Simulation summary

PBEsol gives RbNaTiO3 in C2/c a lattice constant a of 5.864 Å, a lattice constant b of 11.01 Å, a lattice constant c of 5.518 Å, a density of 3.819 g/cm³, a mean distance to the nearest neighbour of 2.088 Å and a β of the conventional cell of 93.70 °. As measured, it has a = 5.903, b = 10.984, c = 5.551 Å (powder, Guinier-Simon X-ray diffraction, on the paper's own axes). PBEsol gives C replacing N (site 1 of 2) in β-trisilicon tetranitride in P6$_3$/m (C doping level: 6.25%) a lattice constant a of 7.690 Å, a lattice constant c of 2.905 Å, a mean distance from the doped site to its 3 nearest neighbours of 1.815 Å and a change in volume per atom of 1.446 %. PBEsol predicts that Ta replacing Mo (site 1 of 2) in ordered W$_{0.5}$Mo$_{0.5}$Si$_2$ in P2 (1 of 6 replaced) has a lattice constant a of 6.571 Å, a lattice constant b of 4.606 Å, a lattice constant c of 7.968 Å, a mean distance from the doped site to its 10 nearest neighbours of 2.630 Å and a change in volume per atom of 0.630 %. PBE gives Zr$_3$GeO$_8$ in I-42m a lattice constant a of 5.049 Å and a lattice constant c of 10.58 Å. In the lab, Zr3GeO8 (I-42m) shows a = 5.005, c = 10.55 Å (neutron diffraction). PBEsol gives InGa$_2$As$_2$Sb in Cm (-1% biaxial strain in the (001) plane, indexed on the ordered cell) a lattice constant a of 7.308 Å, a lattice constant b of 12.54 Å and a lattice constant c of 4.149 Å. PBE gives Zn replacing Al in Mo$_4$Al$_2$CN in P-3m1 (Zn doping level: 25%) a lattice constant a of 2.953 Å, a lattice constant c of 13.89 Å, a mean distance from the doped site to its 12 nearest neighbours of 2.879 Å and a change in volume per atom of -0.385 %. r2SCAN predicts that TaW$_5$Mo$_2$ in Pm has a lattice constant a of 2.759 Å, a lattice constant b of 4.487 Å and a lattice constant c of 10.41 Å. PBEsol predicts that TiTaSi$_2$ in Immm has a lattice constant a of 3.538 Å, a lattice constant b of 4.467 Å and a lattice constant c of 7.493 Å. PBE gives GeSi$_2$N$_4$ in I-42d a lattice constant a of 6.583 Å and a lattice constant c of 6.680 Å. PBEsol predicts that CaTaO$_3$ in R-3m has a lattice constant a of 5.634 Å, a lattice constant c of 6.917 Å, a density of 7.049 g/cm³, a mean distance to the nearest neighbour of 2.158 Å and a mean distance from Ca to its 12 nearest neighbours of 2.819 Å. r2SCAN predicts that Hg replacing Al in lanthanum strontium aluminate in I4mm (1 of 5 replaced) has a lattice constant a of 3.817 Å, a lattice constant c of 12.77 Å, a mean distance from the doped site to its 6 nearest neighbours of 2.193 Å and a change in volume per atom of 4.896 %. PBEsol gives Pd replacing Co in cobalt disilicide in R-3m (biaxial ε$_∥$ = -1% on (111), doping level 1/8) a lattice constant a of 3.719 Å, a lattice constant c of 9.454 Å, a mean distance from the doped site to its 8 nearest neighbours of 2.427 Å and a change in volume per atom of 1.888 %. PBE+D3(BJ) gives Sb replacing Mo (site 2 of 2) in ZrNbMo$_2$S$_8$ in P3m1 (1 of 6 replaced) a lattice constant a of 3.337 Å, a lattice constant c of 23.81 Å, a mean distance from the doped site to its 6 nearest neighbours of 2.641 Å and a change in volume per atom of 2.835 %. PBE+D3(BJ) predicts that I replacing Te (3-fold site) in rhombohedral diantimony tritelluride (1 of 21 replaced) has a lattice constant a of 4.313 Å, a lattice constant c of 29.86 Å, a mean distance from the doped site to its 3 nearest neighbours of 3.213 Å and a change in volume per atom of 0.836 %. PBE gives Ga replacing Si (next to 4 Co) in Co$_3$NiSi$_8$ in Pmmm (1 of 16 replaced) a lattice constant a of 3.812 Å, a lattice constant b of 5.397 Å, a lattice constant c of 7.617 Å, a mean distance from the doped site to its 4 nearest neighbours of 2.412 Å and a change in volume per atom of 1.191 %. PBEsol gives ordered CdS$_{0.5}$Se$_{0.5}$ in P3m1 a lattice constant a of 4.205 Å and a lattice constant c of 20.59 Å. LDA gives Mg replacing Ga (site 2 of 5) in ordered GaP$_{0.8}$As$_{0.2}$ in Cm (1 of 15 replaced) a lattice constant a of 6.681 Å, a lattice constant b of 3.857 Å, a lattice constant c of 15.94 Å, a mean distance from the doped site to its 4 nearest neighbours of 2.459 Å and a change in volume per atom of 1.176 %. PBE predicts that TaNb3Sb4 in Cm has a lattice constant a of 7.476 Å, a lattice constant b of 7.474 Å and a lattice constant c of 12.85 Å. PBE+D3(BJ) gives Al replacing Pb (3-fold site) in PbZnSSe in P3m1 (Al doping level: 25%) a lattice constant a of 3.913 Å, a lattice constant c of 14.72 Å, a mean distance from the doped site to its 3 nearest neighbours of 2.388 Å and a change in volume per atom of -2.855 %. rVV10 gives Ge$_2$SbAlTe$_5$ in P3m1 a lattice constant a of 4.252 Å and a lattice constant c of 17.15 Å. PBEsol predicts that Ge replacing Al in CuPt-ordered Ga$_{0.5}$Al$_{0.5}$As in R3m (1 of 7 replaced) has a lattice constant a of 4.024 Å, a lattice constant c of 19.66 Å, a mean distance from the doped site to its 4 nearest neighbours of 2.502 Å and a change in volume per atom of 0.957 %. PBEsol gives Cl replacing B in TiNbB$_4$ in P6/mmm (1 of 16 replaced) a lattice constant a of 3.121 Å, a lattice constant c of 6.626 Å, a mean distance from the doped site to its 3 nearest neighbours of 2.155 Å and a change in volume per atom of 6.777 %. PBEsol gives C replacing N (site 1 of 2) in beta-trigermanium tetranitride (C doping level: 12.5%) a lattice constant a of 8.163 Å, a lattice constant c of 3.130 Å, a mean distance from the doped site to its 3 nearest neighbours of 1.894 Å and a change in volume per atom of 2.087 %. r2SCAN predicts that Sn replacing In (next to 2 As and 2 P) in In$_3$Ga$_3$PAs$_5$ in Pmm2 (1 of 6 replaced) has a lattice constant a of 4.139 Å, a lattice constant b of 12.52 Å, a lattice constant c of 5.895 Å, a mean distance from the doped site to its 4 nearest neighbours of 2.619 Å and a change in volume per atom of 1.768 %. r2SCAN predicts that Al replacing Ge in ordered Sn$_{0.625}$Ge$_{0.375}$ in P-43m (1 of 12 replaced) has a lattice constant a of 6.246 Å, a mean distance from the doped site to its 4 nearest neighbours of 2.676 Å and a change in volume per atom of 0.157 %. PBEsol gives Nb replacing Zr in ferroelectric orthorhombic zirconium(IV) oxide (Nb doping level: 25%) a lattice constant a of 5.223 Å, a lattice constant b of 5.021 Å, a lattice constant c of 5.049 Å, a mean distance from the doped site to its 7 nearest neighbours of 2.105 Å and a change in volume per atom of -1.800 %. LDA predicts that Al replacing Cd in CdZnSn$_2$O$_6$ in R3 (1 of 4 replaced) has a lattice constant a of 5.352 Å, a lattice constant c of 14.07 Å, a mean distance from the doped site to its 6 nearest neighbours of 2.009 Å and a change in volume per atom of -1.681 %. r2SCAN predicts that zinc-blende scandium(III) nitride in F-43m has a lattice constant a of 4.872 Å, a density of 3.387 g/cm³, a mean distance to the nearest neighbour of 2.110 Å and a shortest distance between two atoms of 2.110 Å. Measurements on ScN (phase not stated) find a density of 4.21 g/cm³ (theoretical density, cubic). PBE gives Bi replacing Sn in PtSnSe in P2$_1$3 (1 of 8 replaced) a lattice constant a of 6.392 Å, a mean distance from the doped site to its 4 nearest neighbours of 2.744 Å and a change in volume per atom of 1.233 %. LDA gives CaMg$_3$O$_8$ in R-3 a lattice constant a of 6.911 Å and a lattice constant c of 8.533 Å. PBEsol gives Zr replacing Hf (next to 6 C) in Hf$_2$CN in R-3m (biaxially strained by -0.5% in the (0001) plane ({111} in cubic notation), 6.25% replaced by zirconium) a lattice constant a of 3.206 Å, a lattice constant c of 31.64 Å, a mean distance from the doped site to its 6 nearest neighbours of 2.310 Å and a change in volume per atom of 0.159 %. PBEsol predicts that Cd replacing Al in Cr$_4$GaAlC$_2$ in P-6m2 (1 of 4 replaced) has a lattice constant a of 2.831 Å, a lattice constant c of 12.58 Å, a mean distance from the doped site to its 12 nearest neighbours of 2.776 Å and a change in volume per atom of 1.461 %.